Computed values

Formula; Space group; Case; Functional; Remark; Result; measured
TlPbGeO3F; P-6m2; at 5 GPa; HSE; -; calculated smallest direct gap 3.704 eV; -
monoclinic KH2PO3Se; Cm; -; GGA-PBEsol; -; bulk modulus 24 GPa; -
calcite-type FeBO3; R-3c; -; TPSS; doubtful; mean electron mass 2.48 m_e; -
monoclinic Co2Pd5Ni5; C2/m; -; r²SCAN; -; mean distance from the Pd site to its 12 nearest neighbours 2.623 Å; -
LaIrPd; Imma; -; vdW-DF; -; density of states within about 0.2 eV of the Fermi level 0.625 states/eV per atom; -
monoclinic HfSn2PtS8; P2/m; -; LDA; doubtful: it includes the strain energy of another functional's geometry; energy of formation -0.77 eV/atom; -
chalcopyrite AgAlSe2; -; -; r²SCAN+D4; -; calculated band gap 1.77 eV; band gap = 2.55 eV
monoclinic BeMgHgSe3; Cm; -; TM; doubtful; hole mass (harmonic mean over directions) 0.390 m_e; -
tetragonal Hf2Si; I4/mcm; uniaxially strained by +3% along [100]; OFR2; -; calculated band gap 0.00 eV; -
monoclinic ordered Sb1.5PAs1.5Ga; Cm; -; SevenNet-0 (machine-learned potential); doubtful: it relaxed to a cell whose proportions differ from the given one's by over 8%; volume 26.9 Å³/atom; -
rhombohedral MgPb4S5; R-3m; -; r²SCAN+rVV10; -; calculated band gap 0.54 eV; -
tetragonal LiMgBN2; I-4m2; -; r²SCAN; -; energy of formation -1.08 eV/atom; -
orthorhombic CaIrAu; Imma; -; optPBE-vdW; -; volume 19.9 Å³/atom; -
trigonal RbNiO6I; P312; P = 1.5 GPa; PET-OMat-S (machine-learned potential); -; volume 15.4 Å³/atom; -
monoclinic SnGe2Se3; P21/m; -; vdW-DF-C09; doubtful: it includes the strain energy of another functional's geometry; energy of formation -0.31 eV/atom; -
tetragonal CaCu4P2; P42/mnm; -; OFR2; -; calculated band gap 0.00 eV; -
Ag3Cu3Sn2; R3m; at 3 GPa; r²SCAN; -; change in volume -2.666 %; -
monoclinic ScMg5; Cm; P = 1 GPa; GGA-PBEsol; -; volume 22.2 Å³/atom; -
Cu2ZnSnS4; I-4; -; r²SCAN; -; hole mass (harmonic mean over directions) 0.322 m_e; -
triclinic C6Al2Cl10N2S4; P-1; uniaxially strained by -1% along [001]; r²SCAN+D3(BJ); -; calculated band gap 0.90 eV; -
rhombohedral Ca2Co3Ag; R-3m; -; r²SCAN+rVV10; -; volume 17.1 Å³/atom; -
tetragonal Pt6InSb; P4/mmm; -; r²SCAN; -; energy of formation -0.33 eV/atom; -
cubic NaSrHgBi; F-43m; -; GGA-PBEsol; -; mean electron mass 0.17 m_e; -
Ag2Cu7; P-31m; on the lattice of Ni2Cu7; mBEEF; -; calculated band gap 0.00 eV; -